r²SCAN predicts that monoclinic Ru$_2$CoNi (P2/m, monoclinic) (lattice parameters set to Fe$_2$CoNi values) has a theoretical band gap of 0.00 eV.
PBE gives double perovskite Ca$_3$WO$_6$ (+1.6% equibiaxial strain in (001)) a volume of 13.5 Å³/atom. Measurements on unstrained Ca3WO6 (P21/c) find a volume of 12.91 Å³/atom (diffraction).
r²SCAN gives tetragonal HfZr$_2$TiS$_8$ (P$\bar{4}$2m, tetragonal) a theoretical band gap of 0.89 eV.
r²SCAN gives Ga8P3NAs4 (R3m) a volume of 20.2 Å³/atom.
TASK gives InGaTe2 (I222) (-1% biaxial strain in the (100) plane) a theoretical band gap of 0.32 eV.
r²SCAN predicts that chalcopyrite CdGeP$_2$ (I$\bar{4}$2d, tetragonal) (+1.5% strain applied along the [100] axis) has a volume of 22.6 Å³/atom. Experiment gives unstrained CdGeP2 (I-42d) a volume of 22.15 Å³/atom (diffraction).
PBE predicts that Cd2STe (P-4m2) has a m$_h$* (harmonic average over directions) of 0.159 m_e.
HSE06 gives c-BAs (under an applied pressure of 3 GPa) a theoretical direct band gap of 4.168 eV. Experiment gives BAs (F-43m) at ambient pressure a smallest direct gap of 4.12 eV (298 K, ellipsometry).
PBE predicts that trigonal TaTi$_5$C$_4$Si$_2$ (P$\bar{3}$m1, trigonal) has an electronic density of states near the Fermi level (within about 0.4 eV) of 0.301 states/eV per atom.
r²SCAN gives orthorhombic Mg$_2$CdWSe$_6$ (Imm2, orthorhombic) a m$_h$* (harmonic average over directions) of 0.479 m_e.
PBEsol gives trigonal Ge$_2$Si$_9$C (P3m1, trigonal) an a-axis length of 3.751 angstrom, a c lattice constant of 18.68 angstrom, a density of 2.992 g cm⁻³ and a mean nearest-neighbor separation of 2.252 angstrom.
SevenNet-l3i5 (machine-learned potential) predicts that orthorhombic Ir$_5$Ni$_3$Ge$_4$ (Pmm2, orthorhombic) (remark: doubtful: it relaxed to a cell whose proportions differ from the given one's by over 8%) has a volume of 13.9 Å³/atom.
PBE predicts that CeCo3Ag2 (P6/mmm) (remark: doubtful) has an electronic density of states near the Fermi level (within about 0.2 eV) of 1.132 states/eV per atom, a spin polarisation near the Fermi level of -63.28 % and a maximum local spin moment of 1.478 Bohr magnetons.
HSE06@PBE predicts that orthorhombic HgBe$_3$S$_2$Se$_2$ (Pmm2, orthorhombic) (+1% equibiaxial strain in (010)) has a theoretical direct band gap of 2.420 eV.
PBE gives a two-dimensional crystal of VSnS$_2$Se$_2$ (uniaxial strain of +1.5% in the sheet plane, transverse to the shortest primitive vector, no Poisson relaxation) an E$_{vac}$ − E$_F$ of 5.69 eV.
GW (G0W0@PBE) gives HfSnO4 (P-4m2) a theoretical band gap of 2.89 eV.
r²SCAN gives monoclinic SrCoNiF$_7$ (C2, monoclinic) a net magnetic moment μ of 0.00 Bohr magnetons per atom.
PET-OMAD-S (machine-learned potential) gives Ti4CN3 (P4/mmm) a volume of 9.4 Å³/atom.
MACE-MPA-0 (machine-learned potential) predicts that rhombohedral TiBiAl$_2$O$_6$ (R3, rhombohedral) (shear strain of +3% between the [11$\bar{2}$0] and [1$\bar{1}$00] directions) has a strain energy per atom of 2.246 meV per atom and a shearing stress (τ) of 2.247 GPa.
PBE+U gives orthorhombic CoTlFeO$_4$ (Pnma, orthorhombic) a maximum local spin moment of 4.280 Bohr magnetons.
LDA predicts that rhombohedral Cs$_6$OI$_4$ (R$\bar{3}$c, rhombohedral) has a theoretical direct band gap of 1.982 eV.
MACE-MPA-0 (machine-learned potential) gives orthorhombic Ti$_2$SnGeO$_8$ (Cmm2, orthorhombic) (remark: without LO-TO splitting) a highest Γ-point phonon frequency of 761 cm⁻¹.
PBEsol predicts that a two-dimensional crystal of P$_2$SeS$_2$ (lattice parameters set to As$_2$SeS$_2$ values) has an EA of 3.90 eV.
PBEsol predicts that La8Te (P-62m) (+4.5% biaxial strain in the (11-20) plane) has a theoretical band gap of 0.00 eV.
PET-MAD-S 1.6 (machine-learned potential) predicts that monoclinic Ti$_3$NbSi$_8$ (Cm, monoclinic) has a bulk elastic modulus of 133 GPa.
PBEsol gives monoclinic LaVMo$_2$ (P2/m, monoclinic) (lattice parameters set to HfVMo$_2$ values) an electronic density of states near the Fermi level (within about 0.2 eV) of 1.025 states/eV per atom and a Fermi velocity averaged over the Fermi surface of 3.232 10⁵ m/s.
PBEsol gives hexagonal AuHg (P6$_3$/mmc, hexagonal) a lowest zone-center optical phonon frequency (negative if imaginary) of 71.28 cm⁻¹.
PBE gives monoclinic CoNiGeSi (P2$_1$, monoclinic) (-1.5% equibiaxial strain in (100)) a volume of 11.8 Å³/atom.
PBE+D4 predicts that Sb2SSeI2 (Pmn21) (+2.4% uniaxial strain along [010], other dimensions held) has an electron effective mass of 0.31 m_e.
revPBE gives W2S3Se (P-3m1) (remark: doubtful: it includes the strain energy of another functional's geometry) a total energy with respect to the P3m1-ordered phase of 0.591 meV per atom.
PBEsol predicts that MoSeTe (Pmmn) (remark: doubtful) has an electron effective mass of 0.55 m_e.
TPSS predicts that LiNbS3 (R-3c) (at 16 GPa) has a theoretical band gap of 0.00 eV.